## MgCuAl2 in Cmcm, compare: elements
PBEsol results
volume V from the PBE functional revised for solids (PBEsol): 16.17 Å3/atom
E_f (PBEsol): -0.183 eV/atom
experiment: volume 16.55 Å³/atom (diffraction), formation enthalpy -63.3 kJ/mol

## Bi2PtTeSe4 in #156, compare: mixture
PBEsol results
volume V from the PBE functional revised for solids (PBEsol): 26.02 Å3/atom
E_f (PBEsol): -0.355 eV/atom

## platinum(II) oxide in #131, compare: mixture
PBEsol results
volume V from the PBE functional revised for solids (PBEsol): 12.68 Å3/atom
E_f (PBEsol): -0.281 eV/atom
experiment: volume 12.34 Å³/atom (diffraction), formation enthalpy -71.18 kJ/mol (298 K)

## Na-Mg-Pd-Pt compound NaMg2Pd2Pt in #123, compare: mixture
PBEsol results
volume V from the PBE functional revised for solids (PBEsol): 16.31 Å3/atom
E_f (PBEsol): -0.505 eV/atom

## SrPd9As2P3 in #194, compare: mixture
PBEsol results
volume V from the PBE functional revised for solids (PBEsol): 17.13 Å3/atom
E_f (PBEsol): -0.597 eV/atom

## strontium azide in #70, compare: mixture
PBEsol results
volume V from the PBE functional revised for solids (PBEsol): 14.65 Å3/atom
E_f (PBEsol): -0.268 eV/atom
experiment: formation enthalpy 1.7 kcal/mol, or 0.0105 eV/atom

## SrAg4Sb2 (strontium silver antimonide) in #166, compare: mixture
PBEsol results
volume V from the PBE functional revised for solids (PBEsol): 22.44 Å3/atom
E_f (PBEsol): -0.317 eV/atom
experiment: volume 23.19 Å³/atom (295 K, diffraction)

## CuBe2 in Fd-3m, compare: mixture
PBEsol results
volume V from the PBE functional revised for solids (PBEsol): 8.73 Å3/atom
E_f (PBEsol): -0.152 eV/atom

## LiCa2Pd2 in Immm, compare: mixture
PBEsol results
volume V from the PBE functional revised for solids (PBEsol): 20.84 Å3/atom
E_f (PBEsol): -0.572 eV/atom

## LuAl2Si2 (lutetium aluminum silicide) in #164, compare: mixture
PBEsol results
volume V from the PBE functional revised for solids (PBEsol): 18.89 Å3/atom
E_f (PBEsol): -0.342 eV/atom

## NiAs-type palladium monotelluride, compare: mixture
PBEsol results
volume V from the PBE functional revised for solids (PBEsol): 21.02 Å3/atom
E_f (PBEsol): -0.379 eV/atom
experiment: volume 21.17 Å³/atom (diffraction), formation enthalpy -39 kJ/mol (298 K)

## rock-salt ThC in Fm-3m, compare: elements
PBEsol results
volume V from the PBE functional revised for solids (PBEsol): 18.55 Å3/atom
E_f (PBEsol): -0.263 eV/atom
experiment: formation enthalpy -29.6 kcal/mol (298.15 K, combustion calorimetry)

## Li-In-Bi compound LiIn3Bi in #99, compare: mixture
PBEsol results
volume V from the PBE functional revised for solids (PBEsol): 24.57 Å3/atom
E_f (PBEsol): -0.158 eV/atom

## Li2ZnGe3 (lithium zinc germanide) in #33, compare: mixture
PBEsol results
volume V from the PBE functional revised for solids (PBEsol): 16.72 Å3/atom
E_f (PBEsol): -0.221 eV/atom

## KNa(NO2)2 in #12, compare: mixture
PBEsol results
volume V from the PBE functional revised for solids (PBEsol): 15.77 Å3/atom
E_f (PBEsol): -0.977 eV/atom

## Na2Mg2Br3Cl3 in #146, compare: mixture
PBEsol results
volume V from the PBE functional revised for solids (PBEsol): 24.29 Å3/atom
E_f (PBEsol): -1.671 eV/atom

## NdTbO3 (neodymium terbium oxide) in #156, compare: mixture
PBEsol results
remark: 4f levels left out
volume V from the PBE functional revised for solids (PBEsol): 14.33 Å3/atom
E_f (PBEsol): -3.468 eV/atom

## Fe2B3 (iron boride) in #194, compare: mixture
PBEsol results
volume V from the PBE functional revised for solids (PBEsol): 7.66 Å3/atom
E_f (PBEsol): -0.310 eV/atom

## Pd-Zn-In compound Pd3ZnIn2 in #164, compare: mixture
PBEsol results
volume V from the PBE functional revised for solids (PBEsol): 16.05 Å3/atom
E_f (PBEsol): -0.525 eV/atom

## Rb-K-Sn compound RbKSn4 in #8, compare: mixture
PBEsol results
volume V from the PBE functional revised for solids (PBEsol): 33.69 Å3/atom
E_f (PBEsol): -0.206 eV/atom

## MgTiO(PO4)F in #19, compare: mixture
PBEsol results
volume V from the PBE functional revised for solids (PBEsol): 10.72 Å3/atom
E_f (PBEsol): -2.820 eV/atom

## Lu6(BO3)4(CO3)2(C2O4) in #14, compare: mixture
PBEsol results
volume V from the PBE functional revised for solids (PBEsol): 12.30 Å3/atom
E_f (PBEsol): -2.641 eV/atom

## NaLiMg2Cl6 (sodium lithium magnesium chloride) in #146, compare: mixture
PBEsol results
volume V from the PBE functional revised for solids (PBEsol): 20.91 Å3/atom
E_f (PBEsol): -1.878 eV/atom

## Y5PdTe4 (yttrium palladium telluride) in #166, compare: mixture
PBEsol results
volume V from the PBE functional revised for solids (PBEsol): 27.37 Å3/atom
E_f (PBEsol): -1.256 eV/atom

## MgGa3Ge in P4/nmm, compare: mixture
PBEsol results
volume V from the PBE functional revised for solids (PBEsol): 18.74 Å3/atom
E_f (PBEsol): -0.031 eV/atom

## LuCu3(BO3)2 in #148, compare: mixture
PBEsol results
volume V from the PBE functional revised for solids (PBEsol): 10.88 Å3/atom
E_f (PBEsol): -1.819 eV/atom

## β-thorium tetrachloride, compare: structure
PBEsol results
volume V from the PBE functional revised for solids (PBEsol): 26.74 Å3/atom
E_f (PBEsol): -2.240 eV/atom
experiment: volume 26.98 Å³/atom (diffraction), formation enthalpy -285 kcal/mol, or -2.47 eV/atom (298 K)

## CaSn3 in Pm-3m, compare: mixture
PBEsol results
volume V from the PBE functional revised for solids (PBEsol): 25.78 Å3/atom
E_f (PBEsol): -0.450 eV/atom
experiment: volume 26.49 Å³/atom (diffraction), formation enthalpy -180 kJ/mol